First-principles data

compound, symmetry, system, method, remark, result, measured
Ga2NP, #38, -, rVV10, -, cell volume per atom 19 Å³/atom, -
BiInSb4Te9, -, sheet, DFT (PBEsol), "doubtful: the k-points may have missed a band edge, or a crossing of bands", calculated electronic band gap 0.4 eV, -
CoCl3, #153, with the lattice vectors of CrCl3, PBE0, -, calculated lowest direct bandgap 4.010 eV, -
YScAlN3, P3m1, -, PET-OMat-S (machine-learned potential), -, polycrystalline shear modulus in the Voigt-Reuss-Hill approximation 105.5 GPa; aggregate Young's modulus Y (VRH) 266.0 GPa; elastic modulus C11 341.6 GPa; elastic modulus C12 127.6 GPa; elastic modulus C13 82.56 GPa; elastic modulus C33 401.1 GPa, -
1T-HfSe2, -, -, DFT (LDA), without LO-TO splitting, highest optical phonon frequency at Γ 220 cm-1, -
NdFeS3, Pm-3m, -, DFT (r2SCAN), -, density of electronic states g(E) within roughly 0.2 eV on either side of the Fermi level 1.756 states/eV per atom; electron spin polarization in an energy window around E_F 50.28 %; maximum atom-resolved spin moment 3.065 μ_B, -
Sr2TiNbO6, #123, +0.8% isotropic strain within the (100) plane, DFT (r2SCAN), -, density of electronic states g(E) within roughly 0.2 eV on either side of the Fermi level 0.208 states/eV per atom, -
SrMgOS, #160, -, HSE06@PBE, -, calculated electronic band gap 3.3 eV, -
w-BN, -, +3% [0001] uniaxial strain, DFT (r2SCAN), -, cell volume per atom 6 Å³/atom, unstrained BN (F-43m): volume = 5.91 Å³/atom (diffraction)
SnGeO4, #13, -2.4% isotropic strain within the (100) plane, DFT (PBEsol), without LO-TO splitting, highest optical phonon frequency at Γ 779 cm-1, -
Sb2Te3, R-3m, -1.5% biaxial strain in the (0001) plane, DFT (LDA), -, cell volume per atom 31 Å³/atom, "unstrained Sb2Te3 (R-3m): volume = 31.97 Å³/atom (302 K, diffraction)"
Co2CuAl, #156, -, RPBE, -, net magnetization 0.8 μ_B/atom, -
WMoTe4, P-3m1, -, HSE06@PBE, -, calculated electronic band gap 1.1 eV, -
wurtzite ZnSe, #186, -2.4% isotropic strain within the (10-10) plane, PBEsol+D3, -, lowest ω_opt(Γ) (< 0 if imaginary) 43.59 cm-1, -
NbReB, #69, -, DFT (PBEsol), -, cell volume per atom 12 Å³/atom, -
Na4PbO4, P-1, -, DFT (PBE), -, calculated lowest direct bandgap 1.406 eV, -
Ge, -, -, PW91, -, cell volume per atom 24 Å³/atom, "volume = 22.64 Å³/atom (298 K, diffraction)"
SiGe, #51, -0.8% [001] uniaxial strain, DFT (PBEsol), -, calculated lowest direct bandgap 0.468 eV, -
ZrV4N5, #71, +2.4% axial strain along [100] at fixed cross-section, MACE-MPA-0 (machine-learned potential), -, elastic strain energy 4.961 meV per atom; uniaxial stress σ (positive in tension) 6.828 GPa, -
NbN, #109, -, MACE-MPA-0 (machine-learned potential), -, bulk modulus 355 GPa, "NbN (hexagonal epsilon-NbN, P63/mmc): bulk modulus = 373.3 GPa (ceramic, 300 K, ultrasonic interferometry)"
MnNi2, #164, -, DFT (r2SCAN), -, calculated electronic band gap 0.0 eV, -
MoReSe4, #187, with the lattice vectors of MoReS4, rev-vdW-DF2, -, density of electronic states g(E) within roughly 0.2 eV on either side of the Fermi level 0.463 states/eV per atom, -
CrI3, -, two-dimensional crystal, hybrid DFT (HSE06), -, calculated electronic band gap 2.0 eV, -
SnSe2, -, two-dimensional crystal, DFT (PBEsol), -, calculated electronic band gap 0.7 eV, -
ZrTi2CrC4, #12, -, DFT (r2SCAN), -, calculated electronic band gap 0.0 eV, -
Y6ScInN8, #12, -, DFT (r2SCAN), doubtful: it includes the strain energy of another functional's geometry, ΔE_f -1.8 eV per atom, -
HfPtSe2Te2, -, two-dimensional crystal, rSCAN, -, calculated lowest direct bandgap 0.804 eV, -
NaNbS2, #194, -1.5% isotropic strain within the (0001) plane, PET-MAD-S 1.6 (machine-learned potential), -, lowest ω_opt(Γ) (< 0 if imaginary) 57.13 cm-1, -
tetragonal LaOCl, #129, +3% isotropic strain within the (100) plane, DFT (PBE), without LO-TO splitting, highest optical phonon frequency at Γ 444 cm-1, -
AlCl3, C2/m, "+2% biaxial strain in the (001) plane, other dimensions held", PBE+D3(BJ), -, static relative permittivity 6, -
CsFeTlF6, Imma, -, PBE+U, -, lattice parameter along the a axis 7.650 Å; b 8.144 Å; lattice parameter c 11.16 Å, -
AgCu2In, #156, -, DFT (r2SCAN), doubtful, density of electronic states g(E) within roughly 0.4 eV on either side of the Fermi level 0.243 states/eV per atom, -